Computed values

[DSH] AsITe (space group P2_1/m), neutral tellurium-site vacancy (V_Te), 24-atom supercell: calculated maximum bandgap in the neighbourhood of the Fermi energy = 1.382 eV, calculated ε(lowest unoccupied) − ε(highest occupied) = 1.382 eV
[DFT-HSE06] AgAu5Mn2Pd3 (space group Cm): magnetic moment = 0.84 Bohr magnetons per atom
[r2SCAN+rVV10] Cr2W (space group P6_3/mmc): formation energy per atom = 0.27 eV per atom
[rev-vdW-DF2] vacancy-ordered double perovskite Rb2SnCl6 (space group Fm-3m): formation energy per atom = -1.63 eV per atom; vs measured: formation enthalpy -1529 kJ/mol (powder, 298 K, solution calorimetry)
[DFT (LDA)] (100) Al2As3In3P2 surface (space group Imm2), thickness t = 8.2 Å: VBM depth below vacuum = 5.24 eV
[DFT-HSE06] rock-salt lead(II) selenide (space group Fm-3m), substitutional nickel on the lead site (Ni_Pb), substitution level 1/16: calculated maximum bandgap in the neighbourhood of the Fermi energy = 0.849 eV, calculated ε(lowest unoccupied) − ε(highest occupied) = 0.849 eV, total spin magnetic moment of the cell = 2 μ_B, largest local spin magnetic moment μ_spin = 1.569 μ_B; vs measured: undoped PbSe (Fm-3m): band gap 0.27 eV (approximate)
[r2SCAN+SOC] AlNb2Sb3 (space group P-4m2): average DOS within approximately ±0.4 eV of the Fermi level = 0.250 states/eV per atom
[r2SCAN+SOC] (100) ErMn2Si2 surface (space group I4/mmm), thickness t = 3.8 Å: largest local spin magnetic moment μ_spin = 3.271 μ_B, magnitude of the largest atomic orbital magnetic moment = 1.108 μ_B